DFT results

Y3PdAg2 [P4/mmm] by DFT-HSE06 (remark: without LO-TO splitting) → highest Γ-point phonon frequency 156 cm^-1
silicon(IV) oxide [C222_1] by r2SCAN+D4 (remark: without LO-TO splitting) → highest Γ-point phonon frequency 1262 cm^-1; vs expt.: SiO2 (P42/mnm): highest zone-centre phonon 966.2 cm⁻¹ (Raman)
ordered PbGe0.25Sn0.75 [Cmm2], +3.6% [001] uniaxial strain by PET-MAD-S 1.6 (machine-learned potential) (remark: without LO-TO splitting) → highest Γ-point phonon frequency 197 cm^-1
MgIn3O [Pm-3m] by DFT (LDA) (remark: without LO-TO splitting) → highest Γ-point phonon frequency 170 cm^-1
TaNbRu4Ir2 [I4/mmm] by DFT-PBEsol (remark: without LO-TO splitting) → highest Γ-point phonon frequency 241 cm^-1
PbTe3 [P4/mmm], fixed SnTe3 cell by DFT-r2SCAN (remark: without LO-TO splitting) → highest Γ-point phonon frequency 141 cm^-1
CdBeSSe [P-4m2] by DFT-r2SCAN (remark: without LO-TO splitting) → highest Γ-point phonon frequency 544 cm^-1
PGaSO6 [P312] by r2SCAN+D3(BJ) (remark: without LO-TO splitting) → highest Γ-point phonon frequency 713 cm^-1